Simulation summary

TaNO [I41md] by DFT (PBEsol) → mean atomic volume 13.0 A^3/atom; vs lab value: TaNO (P21/c): volume 10.76 Å³/atom (diffraction)
defect chalcopyrite magnesium gallium selenide by WC → mean atomic volume 25.3 A^3/atom